DFT results

At the PBEsol level, LaZnSi (Imma) shows a formation enthalpy of -0.6 eV per atom. According to HISS, Ge₃Si₆C (#8) ([001] axis strained uniaxially by +1.5%) has a theoretical bandgap of 0.9 eV. According to RPA@r2SCAN, CaCdO₂ (#166) has a formation enthalpy of -2.3 eV per atom. At the PBEsol level, BeCdSi2As4 (I-4) (-2.25% uniaxial strain along [001]) shows a volume of 21 Å³/atom. At the PBEsol level, LaYBiSe (Cm) shows a volume of 29 Å³/atom. According to PET-OMat-S (machine-learned potential), chalcopyrite cadmium silicon arsenide has a volume of 25 Å³/atom. According to BEEF-vdW, β-cristobalite silica (#122) (+1.6% equibiaxial strain in (001)) has a volume of 15 Å³/atom. When unstrained SiO2 (P3221) is measured, the volume is 12.56 Å³/atom (diffraction). At the PBEsol level, LaPdCu4 (Cmmm) (remark: without LO-TO splitting) shows a top zone-centre optical mode of 270 cm⁻¹.